{"compound": "Pt1 S6 Sn2", "space_group": "C2/m", "system": "-1.5% biaxial strain in the (001) plane", "method": "HSE06+D3", "volume [Å³ per atom]": 21.6}
{"compound": "Ni3AuIn2", "space_group": "P6/mmm", "system": "-0.8% biaxial strain in the (0001) plane", "method": "DFT (r2SCAN)", "volume [Å³ per atom]": 16.5}
{"compound": "Co1 Ge1 Ni2", "space_group": "P4/mmm", "method": "MS-B86bl", "volume [Å³ per atom]": 11.0}
{"compound": "Fe5 Mn2 Ni1", "space_group": "P4mm", "method": "MEAM (force field)", "elastic constant C44 [GPa]": 106.7, "Poisson's ratio (Hill average)": 0.320, "longitudinal speed of sound in a polycrystal [km/s]": 5.620, "transverse speed of sound in a polycrystal [km/s]": 2.895, "elastic Debye temperature [K]": 423.8}
{"compound": "Al2 Ni1 Ru1", "space_group": "P4/mmm", "method": "hybrid DFT (HSE06)", "lowest optical phonon at the zone centre (negative if imaginary) [cm⁻¹]": 163.2}
{"compound": "Fe1 I4 Li1", "space_group": "P2/m", "system": "no spin", "method": "vdW-DF-cx", "remark": "doubtful: it includes the strain energy of another functional's geometry", "energy relative to the ferromagnetic start [meV per Fe atom]": 515.2}
{"compound": "Co1 Mo5 Ti2", "space_group": "Pmmm", "method": "DFT (PBEsol)", "bulk modulus [GPa]": 231}
{"compound": "lead zirconate", "space_group": "Amm2", "method": "hybrid DFT (HSE06)", "lattice constant a [Å]": 4.129, "lattice constant b [Å]": 5.877, "lattice constant c [Å]": 6.014, "density [g/cm³]": 7.885, "mean distance to the nearest neighbour [Å]": 2.090, "shortest distance from Zr to its first shell of neighbours [Å]": 2.011, "experiment": "a = 4.134, b = 5.89, c = 5.897 Å (diffraction, on the paper's own axes); PbZrO3 (Pbam): density = 8.3 g/cm³"}
{"compound": "gray arsenic", "method": "rev-vdW-DF2", "density of states within about 0.2 eV of the Fermi level [states/eV per atom]": 0.076}
{"compound": "Bi1 Pd8 Sn2", "space_group": "C2/m", "system": "+0.8% uniaxial strain along [100]", "method": "PET-OMAD-S (machine-learned potential)", "energy relative to the unstrained cell [meV/atom]": 0.254, "uniaxial stress, positive in tension [GPa]": 0.615}
{"compound": "CaH2", "space_group": "P4/nmm", "method": "CHGNet 0.3.0+D3(BJ) (machine-learned potential)", "bulk modulus [GPa]": 41}
{"compound": "Co1 Sb1 Sr1", "space_group": "P6₃/mmc", "method": "DFT (r2SCAN)", "remark": "doubtful: the run may have ended in a false, metastable or unconverged electronic or spin state", "lowest optical phonon at the zone centre (negative if imaginary) [cm⁻¹]": 61.08}